crystal  space group  observed  theory  average volume per atom [Å³ per atom]
IrPt₃  #221  -  GGA-PBEsol  14.7
MnSbSe₂I  #12  volume 27.15 Å³/atom (153 K, diffraction)  GGA-PBEsol  25.8
Sn₂SbCl  #166  -  GGA-PBE  30.7
NiPdCo₄S₈  #216  -  PET-OMat-S (machine-learned potential)  15.1
SiO₂  #33  SiO2 (P3221): volume 12.56 Å³/atom (298 K, diffraction)  non-SCC DFTB (tight binding)  13.9
TbYZr₂Ru₄Cu₄  #156  -  GGA-PBEsol  16.1
CoNi  #123  -  MEAM (force field)  11.0
GeSiO4  Pmmm  -  GGA-PBE  8.9
ordered Mg₀.₅Zn₀.₅O  #123  -  DFT-LDA  9.4
rock-salt ScN  Fm-3m  volume 11.39 Å³/atom (diffraction)  GGA-PBE  11.5
Hf₅ScFeSb₂  #38  -  SCAN  20.3
TiNbSi₄  #22  -  SevenNet-l3i5 (machine-learned potential)  14.5